Simulation summary

crystal  symmetry  case  functional  remark  result  expt.
antifluorite Li2Te  -  -  DFT (r2SCAN)  -  mean electronic relative permittivity 4.559; long-wavelength refractive index (mean over directions) 2.135; birefringence (extraordinary less ordinary index) 0.000  -
Cd3HgS3Te  R3m  -  vdW-DF  -  mean electron mass 0.05 m_e  -
tetragonal SiS2  I-42d  -0.8% biaxial strain in the (001) plane  G0W0+BSE  -  refractive index at 589 nm with excitons 2.405  -
monoclinic PbHg5Se2Te4  #8  under 2 GPa pressure  DFT (PBEsol)  -  computed band gap 0.0 eV  -
Sc2TiIr3  P2/m  -  AM05  -  density of states within about 0.4 eV of the Fermi level 0.579 states/eV per atom  -
trigonal Cu3Zn2Sb  #164  -  SevenNet-l3i5 (machine-learned potential)  without LO-TO splitting  top optical phonon 201 cm-1  -
tetragonal PtNiCu2  #123  -  vdW-DF-cx  -  density of states within about 0.4 eV of the Fermi level 1.379 states/eV per atom  -
tetragonal ordered Ga0.2Al0.8P  #119  -  MACE-MPA-0 (machine-learned potential)  -  elastic constant C44 60.43 GPa; Poisson's ratio (Hill average) 0.296; Vickers hardness (empirical estimate) 6.596 GPa; longitudinal speed of sound in a polycrystal 7.524 km/s; transverse speed of sound in a polycrystal 4.050 km/s; elastic Debye temperature 490.0 K  -
orthorhombic Fr2Cd2BrCl5  #38  -  hybrid DFT (HSE06)  -  energy of formation -1.6 eV/atom  -
trigonal ordered Ga0.5Al0.5N  #156  -  PET-OMAD-S (machine-learned potential)  -  bulk modulus 190 GPa  -
tetragonal Y2Lu2O  #123  -  DFT-LDA  -  density of states within about 0.2 eV of the Fermi level 1.038 states/eV per atom  -
hexagonal K3P  #194  -  PET-OMAD-S (machine-learned potential)  -  bulk modulus 14 GPa  -
Föppl-structure LiO  -  +0.8% (0001) biaxial strain  DFT (r2SCAN)  -  lattice constant a 3.130 Å; lattice constant c 7.575 Å; density 2.371 g/cm³; mean distance to the nearest neighbour 1.792 Å; shortest distance from O to its first shell of neighbours 1.538 Å; longest distance from O to its first shell of neighbours 1.538 Å  unstrained LiO (P63/mmc): density = 2.297 g/cm³; unstrained LiO (P63/mmc): a = 3.164, c = 7.724 Å (diffraction)
hexagonal BaZnGa  #187  -  SevenNet-l3i5 (machine-learned potential)  -  bulk modulus 32 GPa  -
CaC2N2S2  C2/c  -  M08-SO  -  computed band gap 6.9 eV  -
Hf5Pd  P4/mmm  -  DFT (PBEsol)  -  volume 20 Å³/atom  -